{"compound": "TiTa2NbN4", "space_group": "R3m", "method": "PET-MAD-S 1.6 (machine-learned potential)", "remark": "without LO-TO splitting", "highest Γ-point phonon frequency [1/cm]": 589}
{"compound": "BInN2", "space_group": "R3m, rhombohedral", "method": "PET-OMAD-S (machine-learned potential)", "remark": "without LO-TO splitting", "highest Γ-point phonon frequency [1/cm]": 1148}
{"compound": "InScSe2Te", "system": "2D slab", "method": "PET-OMAD-S (machine-learned potential)", "remark": "without LO-TO splitting", "highest Γ-point phonon frequency [1/cm]": 251}
{"compound": "CuZn2ScSe4", "space_group": "I-42m", "system": "on the lattice of CuZn2AlSe4", "method": "DFT-PBE", "remark": "without LO-TO splitting", "highest Γ-point phonon frequency [1/cm]": 288}
{"compound": "Al2CuRu", "space_group": "Cmmm, orthorhombic", "method": "PET-MAD-S 1.6 (machine-learned potential)", "remark": "without LO-TO splitting", "highest Γ-point phonon frequency [1/cm]": 437}
{"compound": "GeO8Si2Sn", "space_group": "P3m1, trigonal", "method": "PET-OMat-S (machine-learned potential)", "remark": "without LO-TO splitting", "highest Γ-point phonon frequency [1/cm]": 1179}
{"compound": "Al2CoNi", "space_group": "Fm-3m, cubic", "method": "MACE-MPA-0 (machine-learned potential)", "remark": "without LO-TO splitting", "highest Γ-point phonon frequency [1/cm]": 332}
{"compound": "wurtzite CdS", "system": "strained +6.75% in shear between [0001] and [1-100]", "experiment": "CdS (F-43m): highest zone-centre phonon 246 cm⁻¹ (film, 4.1 nm, 100 K, in situ resonant Raman)", "method": "PBE+D3", "remark": "without LO-TO splitting", "highest Γ-point phonon frequency [1/cm]": 290}